Benchmark for UH8C14O6 (C2/m)

Volume. Calculations give 11.11 Å³/atom with r2SCAN+rVV10. Measurements give 11.61 Å³/atom (293 K, diffraction).